Simulation summary

- MnFe3 intermetallic [P63/mmc]: PBE bulk modulus K 180 GPa
- NaFe2F6 [P-31c]: r2SCAN+U (remark: the magnetic order is undecided) largest atom-resolved magnetic moment 4.08 μB, μ_0M_s 0.00 T, energy of the lowest non-ferromagnetic order relative to the ferromagnetic state 0.0 meV per magnetic atom
- MnFe(BO3)(CO3) [P2/c]: r2SCAN+U heat of formation -2.00 eV per atom
- cesium potassium arsenide (Cs2KAs) [P63/mmc]: r2SCAN+rVV10 volume 42.8 Å³ per atom
- Ni3Si(BO3)2(CO3)2 [R-3]: r2SCAN mass density 4.33 g/cm3, E_hull (compound itself excluded from the hull) 31 meV atom⁻¹, E_coh 5.90 eV per atom
- lutetium yttrium chloride (LuYCl6) [R3]: r2SCAN with spin-orbit coupling valence-band-edge spin splitting calculated with r²SCAN 0.000 meV, Rashba spin-orbit coupling strength at the top of the valence band in r2SCAN 0.01 eV Å, r²SCAN spin-splitting energy ΔE at the CBM 2 meV, αR (CBM, r2SCAN) 0.02 eV Å, valley splitting Δv of the valence band edge at the r²SCAN level 0.000 meV
- Ho5Th3S6 [R-3m]: r2SCAN (remark: 4f moments left out) net magnetization 0.00 Bohr magnetons per atom
- AgZn2InS4 [Pc]: r2SCAN mass density 4.56 g/cm3, E_hull (compound itself excluded from the hull) 10 meV atom⁻¹, E_coh 3.27 eV per atom
- potassium indium fluoride (K3InF6) [P21/c]: r2SCAN volume 17.6 Å³ per atom [lab value: K3InF6 (Fd-3): volume 17.36 Å³/atom (diffraction)]
- Mn3Cu4Be2Bi [P4/nmm]: r2SCAN+rVV10 volume 13.8 Å³ per atom
- Ga(OH)3 [Cc], no spin: r2SCAN+rVV10 heat of formation -1.46 eV per atom [lab value: Ga(OH)3 (phase not stated): formation enthalpy -964.4 kJ/mol (298 K)]
- P3O5F3 [P1]: r2SCAN+D4 mass density 2.61 g/cm3, E_hull (compound itself excluded from the hull) 35 meV atom⁻¹
- potassium chromium vanadium fluoride (KCrVF6) [I-4m2]: r2SCAN+U heat of formation -3.02 eV per atom
- tetragonal BiOCl [P4/nmm]: optB86b-vdW mass density 7.68 g/cm3, E_hull (compound itself excluded from the hull) -123 meV atom⁻¹ [lab value: density 7.72 g/cm³ (288 K)]
- K2NaGdF6 [Fm-3m]: r2SCAN largest atom-resolved magnetic moment 6.82 μB, μ_0M_s 0.48 T, energy of the lowest non-ferromagnetic order relative to the ferromagnetic state 0.0 meV per magnetic atom
- ordered Na0.25Li0.75N [Pmma], nonmagnetic calculation: r2SCAN heat of formation -0.28 eV per atom
- GeH2Cl2 [Cmc21]: rev-vdW-DF2 mass density 2.22 g/cm3, E_hull (compound itself excluded from the hull) 78 meV atom⁻¹
- Li6TeS2 [P-62m]: HSEsol calculated band-gap energy 3.70 eV
- CuAl2-type FeGe2: PBE mass density 7.72 g/cm3, E_hull (compound itself excluded from the hull) 28 meV atom⁻¹, E_coh 4.19 eV per atom, Fermi-level density of states 0.30 per eV per atom [lab value: density 7.7 g/cm³ (tetragonal)]
- SbAsO3 [P21/c]: r2SCAN+D4 calculated band-gap energy 3.68 eV
- Ba5O2(O2)3 [I4/mmm]: r2SCAN volume 18.5 Å³ per atom
- rubidium chromium oxide (Rb2CrO3) [C2/c]: HSE06 largest atom-resolved magnetic moment 1.57 μB, μ_0M_s 0.23 T, energy of the lowest non-ferromagnetic order relative to the ferromagnetic state 0.0 meV per magnetic atom
- high-temperature cubic Ni3Sn: r2SCAN heat of formation -0.08 eV per atom [lab value: Ni3Sn (P63/mmc): formation enthalpy -0.252 eV/atom (298 K)]
- lithium silver iodide (LiAgI2) [P4/nmm]: r2SCAN volume 28.2 Å³ per atom